DFT results

* CaAgCu4 [F-43m]: vdW-DF3-opt2 volume 14.8 Å³/atom
* KLaS2 [R-3m]: SOGGA volume 27.9 Å³/atom [experiment: volume 28.79 Å³/atom (300 K, diffraction)]
* SnSi5As8 [Pm]: PET-MAD-S 1.6 (machine-learned potential) volume 24.2 Å³/atom
* CsMg2Cd2P3 [R-3m]: PBEsol volume 24.7 Å³/atom
* HfWN2 [P-6m2]: PBEsol volume 12.4 Å³/atom
* TiSi3C4 [P3m1]: TM volume 10.9 Å³/atom
* Y3Au2Ga [P4/mmm], +1.5% uniaxial strain along [100]: rMS-RPBEl volume 23.3 Å³/atom
* MoIr5 [P2/m]: r²SCAN volume 14.4 Å³/atom